Benchmark for Er3AlN (Pm-3m)

Lattice constant a. Calculations give 4.72 Å with GGA-PBEsol. Experiment gives 4.698 Å (X-ray powder diffraction).